Computed values

D023 HfAl3 [I4/mmm], (100) face, 3.9 Å film; MACE-MPA-0 (machine-learned potential); surface energy σ: 1.58 J/m^2
titanium iridium oxide (TiIrO4) [Cmmm], (100) face, 12.8 Å film; MACE-MPA-0 (machine-learned potential); surface energy σ: 1.05 J/m^2
In2Al5AsP6 [Cm]; PET-MAD-S 1.6 (machine-learned potential); bulk modulus B: 73 GPa
hafnium niobium titanium carbide (Hf2NbTi2C5) [Imm2]; DFT (PBEsol); density of states N(E) averaged over approximately E_F ± 0.4 eV: 0.220 states/eV per atom
C11b NbSi2 [I4/mmm]; DFT (r2SCAN) (remark: doubtful: it includes the strain energy of another functional's geometry); formation energy per atom: -0.42 eV per atom [experiment: NbSi2 (P6222): formation enthalpy -161 kJ/mol (give or take 0.017, at 298 K)]
2H β-GaSe, two-dimensional (2D) nanosheet, 4 layers; MS2; calculated E_g (direct): 1.582 eV [experiment: bulk GaSe (P63/mmc): smallest direct gap 1.97 eV (powder, diffuse reflectance)]
Si8C7Ge [Pm], B substituting for Si (site 1 of 8), 1 in 16; DFT-LDA (remark: doubtful: it includes the strain energy of another functional's geometry); substitution energy E_sub: 0.74 eV
Ni-Fe compound NiFe, (001) thin film, about 8 Å thick ({311} on the underlying cubic axes); DFT (r2SCAN); net spin moment: 1.82 μB/atom
indium aluminum phosphide (InAl2P3) [P3m1], Al_P (q = 0) defect (next to 1 Al and 3 In), 24-atom cell; hybrid DFT (HSE06) (remark: doubtful); total spin moment per cell: 0.500 Bohr magnetons; maximum local spin moment: 0.048 Bohr magnetons
potassium titanium fluoride (K2TiF6) [P-3m1], v_K (q = 0) defect, 27-atom cell, from the pure elements; DFT (r2SCAN) (remark: doubtful: it includes the strain energy of another functional's geometry); E_f: 7.84 eV
L21 MnNi2Si, (110) face, 8.1 Å film; DFT (PBE); density of states N(E) averaged over approximately E_F ± 0.2 eV: 0.606 states/eV per atom; spin polarization near the Fermi level: -8.98 %; maximum local spin moment: 3.791 Bohr magnetons
KMgAs [Pmmn], neutral Mg vacancy, under -3% of biaxial strain in the (100) plane (on the ordered crystal's own axes), 24-atom cell, from the pure elements; MACE-MPA-0 (machine-learned potential); E_f: 2.57 eV
CuPt-ordered Ga2PAs [R3m], (11-20) surface, 5.9 Å film; SCAN (remark: doubtful: it includes the strain energy of another functional's geometry); surface energy σ: 0.85 J/m^2
Heusler TiFe2Sn [Fm-3m]; DFT (PBEsol) (remark: doubtful); density of states N(E) averaged over approximately E_F ± 0.2 eV: 0.132 states/eV per atom
GaAlP2 [P-4m2]; DFT (r2SCAN); average volume per atom: 20.4 A^3/atom
hafnium molybdenum nitride (HfMoN2) [P3m1], W_Hf defect, 1 in 9; SevenNet-l3i5 (machine-learned potential); substitution energy E_sub: 4.00 eV
silver oxide (AgO) [P4_2/mmc]; DFT (r2SCAN); density of states N(E) averaged over approximately E_F ± 0.4 eV: 0.487 states/eV per atom
ScV2N2Br [P-6m2], Se_Br defect, 1 in 4; DFT (r2SCAN); density of states N(E) averaged over approximately E_F ± 0.4 eV: 0.646 states/eV per atom; spin polarization near the Fermi level: 37.26 %; total spin moment per cell: 10.23 Bohr magnetons; maximum local spin moment: 1.375 Bohr magnetons
chromium manganese telluride (CrMnTe2) [P-3m1]; DFT (PBEsol); net spin moment: 1.78 μB/atom
LaSi [Cmcm], (100) surface, 9.2 Å film; DFT (r2SCAN); work function Φ: 3.31 eV
ordered Sn0.5Ge0.25Si0.25O2 [Imm2]; DFT (r2SCAN); a-axis length: 6.423 Å; unit-cell parameter b: 6.461 Å; lattice parameter c: 5.992 Å
Cu3Au-type Pt3Cd; LAK; density of states N(E) averaged over approximately E_F ± 0.4 eV: 0.767 states/eV per atom
GaB5As6 [Pmm2]; GFN1-xTB (tight binding); calculated energy of the lowest unoccupied state relative to the highest occupied state: 0.035 eV
hafnium niobium aluminum carbide (HfNb3Al2C2) [P3m1], Sc_Nb defect (site 2 of 3), 1 in 12; LAK; density of states N(E) averaged over approximately E_F ± 0.4 eV: 0.309 states/eV per atom